Simulation summary

We ran r2SCAN on a substitutional Pt impurity at the Pd site (PtPd) (site 1 of 4) in NbPd9Ag2 (space group P4/mmm) (site fraction 1/18) and found that its lattice constant a is 3.956 Å, its lattice constant c is 11.84 Å, its mean distance from the doped site to its 12 nearest neighbours is 2.760 Å and its change in volume per atom is 0.106 %.
We ran r2SCAN on a substitutional N impurity at the O site (NO) (site 4 of 8) in Mg3Cd2Zn3O8 (space group Cm) (site fraction 1/16) and found that its lattice constant a is 22.24 Å, its lattice constant b is 3.341 Å, its lattice constant c is 5.750 Å, its mean distance from the doped site to its 4 nearest neighbours is 2.032 Å and its change in volume per atom is 0.702 %.
We ran r2SCAN on a substitutional Cd impurity at the Sc site (CdSc) in ScGeTaO6 (space group P42nm) (site fraction 1/4) and found that its lattice constant a is 4.665 Å, its lattice constant c is 9.182 Å, its mean distance from the doped site to its 6 nearest neighbours is 2.211 Å and its change in volume per atom is 1.204 %.
We ran r2SCAN on Ta3NbP4 (space group Pmm2) and found that its lattice constant a is 3.325 Å, its lattice constant b is 3.329 Å and its lattice constant c is 11.41 Å.
We ran r2SCAN on CuIn2AsTe2 (space group I-4m2) and found that its lattice constant a is 4.383 Å, its lattice constant c is 18.57 Å, its density is 5.803 g/cm³, its mean distance to the nearest neighbour is 2.620 Å and its shortest distance between two atoms is 2.584 Å.
When Pt2Se3Te (space group Pm) is calculated with r2SCAN+D3(BJ), the lattice constant a is 8.395 Å, the lattice constant b is 3.816 Å, the lattice constant c is 8.429 Å, the density is 9.540 g/cm³, the mean distance to the nearest neighbour is 2.544 Å and the β of the conventional cell is 103.4 °.
When a substitutional Bi impurity at the Ni site (BiNi) in NiB2SiO6 (space group R-3) (site fraction 1/7) is calculated with r2SCAN, the lattice constant a is 4.523 Å, the lattice constant c is 14.24 Å, the mean distance from the doped site to its 6 nearest neighbours is 2.302 Å and the change in volume per atom is 4.569 %.
When L10 NbIr is calculated with r2SCAN, the lattice constant a is 2.862 Å and the lattice constant c is 3.869 Å. As measured, it has a = 2.848, c = 3.859 Å (diffraction).